Computed values

compound & symmetry & case & method & result & experiment \\
\hline
CuCrO2 & R-3m & - & r2SCAN+U & largest atomic magnetic moment 2.44 μB; magnetization 0.00 T; energetic preference for ferromagnetism over the lowest-lying alternative ordering -7 meV per magnetic atom & ordered moment = 2.8 μB (single crystal, for Cr, 5 K, neutron diffraction) \\
TiCoPt & Cmcm & (131) surface & DFT-r2SCAN & specific surface energy 2.00 J/m^2 & - \\